Calculated properties

When ordered InP0.5Sb0.5 [R3m] (at 3 GPa) is calculated with LDA, the volume is 28 Å³ per atom.
In experiments on ZrSi2 (Cmcm), the volume is 16.79 Å³/atom (diffraction). We ran r²SCAN+rVV10 on ZrSi2 [P6/mmm] and found that its volume is 16 Å³ per atom.
We ran SG4 on Y2InC [R-3m] and found that its volume is 22 Å³ per atom.
When Mn7Pd [Im-3m] is calculated with PBEsol, the volume is 12 Å³ per atom.
When TlGaAl3As5 [Imm2] is calculated with PBEsol, the volume is 24 Å³ per atom.
When Ta3PtB4 [Pmmm] is calculated with PBEsol, the volume is 11 Å³ per atom.
We ran HSE06+D3(BJ) on HfSSe [P3m1] and found that its volume is 22 Å³ per atom.
We ran EAM (force field) on AgTaWMo [Cmm2] and found that its volume is 17 Å³ per atom.
We ran r2SCAN on BiGaF6 [R-3] (+1% biaxial strain in the (11-20) plane) and found that its volume is 15 Å³ per atom.
When LiCa2AgBr6 [R3] is calculated with r2SCAN, the volume is 29 Å³ per atom.
When Nb4W3Mo2 [P-3m1] is calculated with PBEsol, the volume is 16 Å³ per atom.
When ordered Cs0.5K0.5MgSb0.25As0.75 [I4mm] is calculated with r2SCAN, the volume is 31 Å³ per atom.
When NiLi7 [Fm-3m] is calculated with LDA, the volume is 15 Å³ per atom.
When ZnGeP2 (I-42d) is measured, the volume is 20.05 Å³/atom (diffraction). We ran AM05 on chalcopyrite ZnGeP2 [I-42d] and found that its volume is 20 Å³ per atom.
We ran PBEsol on Rb3Ag2I5 [Immm] and found that its volume is 38 Å³ per atom.
We ran HSE06 on TaW2N3 [P31m] and found that its volume is 12 Å³ per atom.
We ran PBEsol on AlPN2 [P-4m2] and found that its volume is 11 Å³ per atom.
When Au2CuSn [R3m] (-1% biaxial strain in the (10-10) plane) is calculated with r2SCAN, the volume is 19 Å³ per atom.
We ran HSE06 on Ca4HgO5 [I4/m] and found that its volume is 14 Å³ per atom.
When ordered Ba0.25Ca0.75S [Cmmm] is calculated with r²SCAN+rVV10, the volume is 25 Å³ per atom.
We ran PBEsol on Ti4ZrMo3C4 [R3m] and found that its volume is 13 Å³ per atom.
We ran PBEsol on ZrSiC2 [P6_3mc] (-0.75% biaxial strain in the (0001) plane) and found that its volume is 13 Å³ per atom.
We ran HISS on TiRhCu4 [F-43m] and found that its volume is 13 Å³ per atom.
When Ba4Mg2AgAuSn4 [Imm2] is calculated with PBEsol (remark: doubtful: it relaxed to a cell whose proportions differ from the given one's by over 8%), the volume is 32 Å³ per atom.